Simulation summary

As measured, Fe (Fm-3m) has a volume of 11.58 Å³/atom (diffraction). PET-OMat-S (machine-learned potential) gives fcc Fe (space group Fm3̄m, #225) (remark: not the ground state) a volume of 10.3 Å³ per atom.
optB88-vdW gives Si₂SeCTe₅ (space group P3m1, #156) a volume of 26.4 Å³ per atom.
PET-MAD-S 1.6 (machine-learned potential) gives MgZn3O4 (space group P3m1) (-2% uniaxial strain along [0001]) a volume of 11.7 Å³ per atom.
PBEsol predicts that Ag₂ClBr (space group Amm2, #38) has a volume of 21.2 Å³ per atom.